Lattice constant a: theory against experiment

### hexagonal CsMnF3 (P63/mmc)
| source | value | notes |
|---|---|---|
| measured | 6.22 Å | hexagonal BaTiO3 type (CsMnF3 I), single crystal, X-ray diffraction |
| measured | 6.213 Å | hexagonal BaTiO3 type (CsMnF3 I), single crystal, X-ray diffraction |
| measured | 6.23 Å | hexagonal BaTiO3 type (CsMnF3 I), powder, X-ray diffraction |
| measured | 6.21 Å | 6H, X-ray diffraction |
| PBE+U | 6.327 Å | calculated |

### YTlS2 (R-3m)
| source | value | notes |
|---|---|---|
| measured | 4.04 Å | alpha-NaFeO2 type |
| DFT-PBE | 4.029 Å | calculated |
| DFT-PBEsol | 3.961 Å | calculated |
| DFT-r2SCAN | 4.018 Å | calculated |

### KAlF4 (P4/mbm)
| source | value | notes |
|---|---|---|
| measured | 5.045 Å | diffraction |
| measured | 5.043 Å | diffraction |
| measured | 5.043 Å | tetragonal, neutron diffraction |
| DFT-PBEsol | 5.044 Å | calculated |

### GdC2 (I4/mmm)
| source | value | notes |
|---|---|---|
| measured | 3.722 Å | - |
| measured | 3.718 Å | α, tetragonal CaC2 type |
| measured | 3.71 Å | CaC2 type, tetragonal |
| measured | 3.72 Å | CaC2 type |
| BLYP | 3.82 Å | calculated |
| PBE0 | 3.727 Å | calculated |
| DFT (LDA) | 3.632 Å | calculated |
| optB86b-vdW | 3.703 Å | calculated |
| DFT-PBEsol | 3.67 Å | calculated |
| r2SCANh | 3.728 Å | calculated |
| RPBE | 3.781 Å | calculated |
| DFT-HSE06 | 3.728 Å | calculated |

### RbBa4Sb3O (I4/mcm)
| source | value | notes |
|---|---|---|
| measured | 8.937 Å | X-ray diffraction |
| DFT-PBE | 9.051 Å | calculated |

### pyrochlore Sc2Si2O7 (Fd-3m)
| source | value | notes |
|---|---|---|
| measured | 9.287 Å | powder, X-ray diffraction |
| DFT-r2SCAN | 9.301 Å | calculated |
| DFT-HSE06 | 9.269 Å | calculated |

### HgZnC4N4Se4 (I-4)
| source | value | notes |
|---|---|---|
| measured | 11.272 Å | single crystal, 293 K, single-crystal X-ray diffraction |
| DFT-r2SCAN | 11.3 Å | calculated |

### trigonal LaF3
| source | value | notes |
|---|---|---|
| measured | 7.19 Å | tysonite |
| DFT-HSE06 | 7.2 Å | calculated |